r²SCAN gives Hf4NbMoC6 (C2/m) an average distance d_avg from Nb to the 6 nearest atoms of 2.250 Å and an average distance d_avg from Mo to the 6 nearest atoms of 2.242 Å.

As measured, unstrained GaCuSe2 (I-42d) has a band gap of 1.68 eV (bulk). r2SCAN+D3(BJ)-ATM predicts that chalcopyrite GaCuSe2 (I-42d, No. 122) (uniaxial strain ∥ [100]: +0.8%) has a computed band-gap energy of 0.61 eV.

r²SCAN predicts that MgSe2 (Pnnm, No. 58) has a cell length a of 5.245 Å, a lattice parameter b of 6.479 Å, a lattice constant c of 4.083 Å, a calculated density of 4.362 g/cm^3 and an average nearest-neighbour interatomic distance of 2.486 Å.

r²SCAN gives RhNa2CsCl6 (R-3, No. 148) (at 6 GPa) (remark: without LO-TO splitting) a maximum zone-center phonon frequency (no LO-TO splitting) of 346 1/cm.

r2SCAN+rVV10 gives GaSb3Se4Te2 (R3m, No. 160) (+1.6% biaxial (0001) strain at constant perpendicular cell length) a computed minimum vertical band gap of 0.503 eV.

rSCAN gives ordered Ga0.25Al0.75N (P-4m2, No. 115) (biaxial ε_∥ = -2.4%, (001) plane) a total energy per atom referenced to zero strain of 11.62 meV atom⁻¹ and an average in-plane stress (tensile positive) of -7.687 GPa.

PET-MAD-S 1.6 (machine-learned potential) gives ThLiNS (R-3m, No. 166) a bulk elastic modulus of 85 GPa.

optB88-vdW gives SnSrSSe (Pmm2, No. 25) an atomic volume of 28.7 Å^3/atom.

GGA-PBEsol predicts that ZnZr3Hf2 (P4/mmm, No. 123) has an elastic tensor component C33 of 125.2 GPa, an elastic tensor component C44 of 69.29 GPa, a Drude plasma energy ħω_p averaged over directions of 4.382 eV, an ab-plane unscreened plasma frequency of 4.786 eV, a Drude ħω_p (c-axis component) of 3.437 eV and a bulk resistivity × MFP, directional mean of 9.520 10⁻¹⁶ Ω m².

r²SCAN gives CuAuPt2 (P4/mmm, No. 123) a basal-plane resistivity due to electron-phonon scattering at 300 K of 5.371 μΩ·cm, a c-axis resistivity due to electron-phonon scattering at 300 K of 6.262 μΩ·cm, an electron-phonon coupling strength λ of 0.252 and an electron mean free path at 300 K of 16.94 nm.

GGA-PBEsol gives ordered ZnSnP0.5As1.5 (C2, No. 5) a shear modulus (VRH average) of 34.38 GPa, a Young's modulus (Voigt–Reuss–Hill average) of 87.39 GPa, a highest Γ-point phonon frequency of the simulation cell of 320.6 1/cm, a ν_H of 0.271, a longitudinal acoustic velocity (polycrystalline average) of 4.529 km s⁻¹ and a v_t (polycrystal) of 2.539 km s⁻¹.

rev-vdW-DF2 predicts that Nb2TiBaO8 (P-3m1, No. 164) (uniaxial strain ∥ [11-20]: -3%) has an atomic volume of 17.2 Å^3/atom.

LDA+U predicts that CuBa2O2F (R-3m, No. 166) has an effective mass of electrons of 0.92 m0.

In the lab, LaRu2P2 (I4/mmm) shows a band gap of 0 eV (a metal, no gap). GGA-PBEsol gives LaRu2P2 (Fmmm) (remark: doubtful: it relaxed to a cell whose proportions differ from the given one's by over 8%) a computed band-gap energy of 0.00 eV.

PET-OMAD-S (machine-learned potential) gives CaBa2Te3 (P-3m1, No. 164) a shear modulus (VRH average) of 19.88 GPa, a Young's modulus (Voigt–Reuss–Hill average) of 49.82 GPa, an elastic tensor component C11 of 56.52 GPa, an elastic tensor component C12 of 19.74 GPa, an elastic tensor component C13 of 23.58 GPa and an elastic tensor component C33 of 55.58 GPa.

r2SCAN+rVV10 gives PtMnF6 (R-3, No. 148) (remark: doubtful: it includes the strain energy of another functional's geometry) a formation energy per atom of -2.11 eV atom⁻¹.